compound & symmetry & system & functional & remark & highest zone-center phonon [cm-1] & observed \\
\hline
tetragonal ordered HgS$_{0.5}$Se$_{0.5}$ & P$\bar{4}$m2 & - & rev-vdW-DF2 & without LO-TO splitting & 217 & - \\
2H-indium monoarsenide & - & -1% biaxial strain in the (0001) plane & DFT-PBEsol & without LO-TO splitting & 216 & InAs (P63mc): highest zone-centre phonon = 217.2 cm⁻¹ (nanostructure, 78 K, Raman scattering) \\
Ba2BiSbO6 & R-3 & +1.6% biaxial strain in the (10-10) plane & DFT-PBEsol & without LO-TO splitting & 644 & - \\
cinnabar (HgS) & P3221 & -3% biaxial strain in the (0001) plane, other dimensions held & revPBE+D3(BJ) & without LO-TO splitting & 309 & unstrained HgS (P3121): highest zone-centre phonon = 342 cm⁻¹ (Raman and infrared spectroscopy) \\